We ran MACE-MPA-0 (machine-learned potential) on Zr3Mo3GaSn (space group R3) (+2.25% uniaxial strain along [1-100]) and found that its E(ε) − E(0) is 4.710 meV/atom and its tension-positive uniaxial stress is 3.650 GPa. We ran DFT-PBE on rhombohedral MgPb4Se3Te2 (space group R3m, no. 160) and found that its transverse wave speed c_T in a polycrystalline solid is 1.742 km s⁻¹ and its θ_D^el is 185.6 K. When rhombohedral GaIn3SbP3 (space group R3m, no. 160) (-0.5% biaxial strain in the (0001) plane) is calculated with DFT (r2SCAN), the volume per atom is 26 Å^3/atom. We ran PBE+D3(BJ) on NaBiS2 (space group I41/amd) and found that its relative energy E_rel (reference: R-3m structure) is 21.77 meV/atom. We ran PET-MAD-S 1.6 (machine-learned potential) on hexagonal Cd2Y (space group P6/mmm, no. 191) (+4.5% biaxial strain in the (11-20) plane) and found that its volume per atom is 26 Å^3/atom. In experiments on unstrained Cd2Y (P-3m1), the volume is 24.09 Å³/atom (diffraction). We ran DFT (r2SCAN) on L12 SnPt3 (at 5 GPa) (remark: without LO-TO splitting) and found that its top zone-centre optical mode is 182 cm^-1. When YGa2AlN4 (space group Pm) is calculated with DFT (r2SCAN), the calculated lowest direct band-gap energy E_dir is 2.280 eV. When Al2TeSe (space group R3m) is calculated with DFT (LDA), the lowest zone-centre optic mode frequency (negative when imaginary) is 53.66 cm^-1. We ran DFT (r2SCAN) on orthorhombic NiPtSi2 (space group Pmc21, no. 26) and found that its mean density of states in a window of roughly ±0.4 eV centred on E_F is 0.243 states/eV per atom. When cubic IrCaBa2O6 (space group Fm-3m, no. 225) is calculated with DFT-PBE, the volume per atom is 15 Å^3/atom. When it is measured, the volume is 14.63 Å³/atom (298 K, diffraction). We ran DFT-PBE on monoclinic V2Cu2O7 (space group C2/m, no. 12) (+3.38% shear strain between [100] and [010]) and found that its mean NN distance is 1.748 Å, its shortest bond length from V to its first coordination sphere is 1.683 Å and its longest V bond length in the first coordination shell is 1.786 Å. When cubic GeAl2O4 (space group Fd-3m, no. 227) is calculated with DFT-PBEsol, the density ρ is 4.242 g/cm3, the mean NN distance is 1.974 Å, the cell length a is 8.420 Å and the ⟨d_NN⟩ (Ge site, 4-fold coordination) is 2.115 Å. When B2NP (space group P3m1) (at 6 GPa) is calculated with r²SCAN+D3(BJ), the calculated bandgap is 0.0 eV. We ran DFT (r2SCAN) on orthorhombic TiZrO4 (space group Pmmn, no. 59) and found that its E_form is -3.5 eV per atom. Measurements on TiZrO4 (Pbcn) find a formation enthalpy of -2024.1 kJ/mol (298 K). We ran PET-OMat-S (machine-learned potential) on monoclinic GeSi5N8 (space group Pm, no. 6) (+2% biaxial strain in the (001) plane, other dimensions held) and found that its E(ε) − E(0) is 13.65 meV/atom and its mean in-plane stress (negative in compression) is 9.617 GPa. When InS (space group I4/mcm) (+2.25% uniaxial strain along [110]) is calculated with DFT (r2SCAN), the E(ε) − E(0) is 1.134 meV/atom and the tension-positive uniaxial stress is 0.662 GPa. When tetragonal AlGaSb2 (space group P-4m2, no. 115) is calculated with PBE+D3, the harmonic average of the effective mass of holes over crystal directions is 0.084 m_0. When NbSiC2 (space group P3m1) (-1.2% uniaxial strain along [0001]) is calculated with DFT (r2SCAN), the avg. transverse strain ε_T is 0.302 %. When trigonal Pt2ZrSe6 (space group P-3m1, no. 164) (+2.4% biaxial strain in the (0001) plane, other dimensions held) is calculated with rev-vdW-DF2, the mean NN distance is 2.610 Å, the shortest bond length from Pt to its first coordination sphere is 2.552 Å and the longest Pt bond length in the first coordination shell is 2.559 Å. When tetragonal Al2LuLaO6 (space group P4/mmm, no. 123) (at 10 GPa) is calculated with r²SCAN+rVV10, the volume per atom is 10 Å^3/atom. When monoclinic ZrHfS4 (space group P21/c, no. 14) is calculated with HSE06@PBE, the calculated bandgap is 1.4 eV. When tetragonal Al8Mn4Sc (space group I4/mmm, no. 139) (+1.5% uniaxial strain along [100], other dimensions held) is calculated with DFT-PBE, the mean density of states in a window of roughly ±0.4 eV centred on E_F is 0.679 states/eV per atom. We ran DFT-PBEsol on MgCdSn2P4 (space group I-4) (+2% biaxial strain in the (001) plane) and found that its volume per atom is 25 Å^3/atom. When orthorhombic TiZnCu2S4 (space group Pmn21, no. 31) is calculated with DFT-PBEsol (remark: doubtful), the m_e* is 1.70 m_0. When orthorhombic Sn2AuPd5 (space group Amm2, no. 38) (at 12 GPa) is calculated with optB88-vdW, the calculated bandgap is 0.0 eV. We ran PET-OMAD-S (machine-learned potential) on monoclinic MgCaTe4 (space group P21/c, no. 14) and found that its K_0 is 35 GPa. When trigonal Zn2HgSeTe2 (space group P3m1, no. 156) is calculated with DFT-PBEsol, the second-order elastic constant C44 is 17.40 GPa, the ν_H is 0.325, the longitudinal wave velocity of the polycrystalline aggregate is 3.434 km s⁻¹, the transverse wave speed c_T in a polycrystalline solid is 1.748 km s⁻¹ and the θ_D^el is 191.8 K. When tetragonal AgIn2Sr (space group P4/mmm, no. 123) (-1.5% uniaxial strain along [100]) is calculated with DFT-PBEsol, the cell length c is 7.944 Å, the density ρ is 7.206 g/cm3, the mean NN distance is 3.075 Å, the shortest bond length from Sr to its first coordination sphere is 3.433 Å, the longest Sr bond length in the first coordination shell is 3.972 Å and the avg. transverse strain ε_T is 0.417 %. When tetragonal SnTiPb2O6 (space group I4/m, no. 87) (+1% biaxial strain in the (110) plane) is calculated with mBJ, the harmonic average of the effective mass of holes over crystal directions is 0.678 m_0. We ran optB88-vdW on orthorhombic Ru2ReYSi2 (space group Cmmm, no. 65) and found that its volume per atom is 17 Å^3/atom. When rhombohedral Al2Ga2InSb5 (space group R3m, no. 160) is calculated with PET-OMat-S (machine-learned potential), the volume per atom is 31 Å^3/atom. When Ga7AlAs8 (space group Cm) is calculated with PBE+D3(BJ) (remark: doubtful: the gap is so narrow that the bands may be inverted), the m_e* is 0.02 m_0.